Computed values

crystal  symmetry  system  theory  result  lab value
GaAlP2  P3m1, no. 156  -  GGA-PBE  C33 170.6 GPa; C44 39.54 GPa; ν_VRH 0.244; HV (empirical estimate) 7.310 GPa; longitudinal sound speed in the polycrystalline material 6.752 km/s; isotropic aggregate VS 3.928 km/s  -
GeSc2Te4  R-3m, no. 166  -  rVV10  C33 51.49 GPa; C44 14.90 GPa; ν_VRH 0.260  -
H4NF  P63mc  -  GGA-PBEsol  C33 43.85 GPa; C44 5.55 GPa; ν_VRH 0.410; longitudinal sound speed in the polycrystalline material 6.356 km/s; isotropic aggregate VS 2.481 km/s; ΘD (elastic) 388.8 K  -
NiAg  R-3m  -  GGA-PBEsol  C33 270.0 GPa; C44 51.18 GPa; max. atomic spin moment ms 0.215 μB; ν_VRH 0.334; longitudinal sound speed in the polycrystalline material 4.875 km/s; isotropic aggregate VS 2.436 km/s  -
CdZn3S3Te  P3m1, no. 156  -  GGA-PBEsol  C33 122.4 GPa; C44 20.77 GPa; ν_VRH 0.325; longitudinal sound speed in the polycrystalline material 4.468 km/s; isotropic aggregate VS 2.276 km/s; ΘD (elastic) 268.2 K  -
Li4CaCdSi2  R-3m, no. 166  -  GGA-PBEsol  C33 82.35 GPa; C44 10.77 GPa; ν_VRH 0.324; longitudinal sound speed in the polycrystalline material 4.791 km/s; isotropic aggregate VS 2.445 km/s; ΘD (elastic) 319.5 K  -
trigonal tellurium  P3121, no. 152  -  r2SCAN+D4  C33 67.52 GPa; C44 29.40 GPa; ν_VRH 0.219; longitudinal sound speed in the polycrystalline material 2.549 km/s; isotropic aggregate VS 1.530 km/s; ΘD (elastic) 154.2 K  C33 71.7 GPa (single crystal), C44 31.8 GPa (single crystal), Poisson's ratio 0.33 (hexagonal), longitudinal speed of sound 2610 m/s, or 2.61 km/s, transverse speed of sound 1.41 km/s (polycrystal, 98% dense, ultrasonic pulse-echo), Debye temperature 152 K (compiled low-temperature limit)
Ge2Si  P3m1, no. 156  -  GGA-PBE  C33 154.9 GPa; C44 47.16 GPa; ν_VRH 0.201; HV (empirical estimate) 7.907 GPa; longitudinal sound speed in the polycrystalline material 5.750 km/s; isotropic aggregate VS 3.518 km/s  -
SiSn  P63mc, no. 186  -  LDA  C33 150.4 GPa; C44 34.49 GPa; ν_VRH 0.231; HV (empirical estimate) 6.553 GPa; longitudinal sound speed in the polycrystalline material 5.132 km/s; isotropic aggregate VS 3.034 km/s  -
InSc2N3  P-3m1  on the lattice of YSc2N3  GGA-PBE  C33 326.8 GPa; C44 67.99 GPa; ν_VRH 0.243; longitudinal sound speed in the polycrystalline material 7.115 km/s; isotropic aggregate VS 4.143 km/s; ΘD (elastic) 588.9 K  -
In3P2As  I-4m2  -  LDA  C33 94.44 GPa; C44 42.41 GPa; ν_VRH 0.295; HV (empirical estimate) 4.807 GPa; longitudinal sound speed in the polycrystalline material 4.594 km/s; isotropic aggregate VS 2.477 km/s  -
1T-hafnium diselenide  -  -  PBE+D3(BJ)  C33 45.72 GPa; C44 14.18 GPa; ν_VRH 0.202  -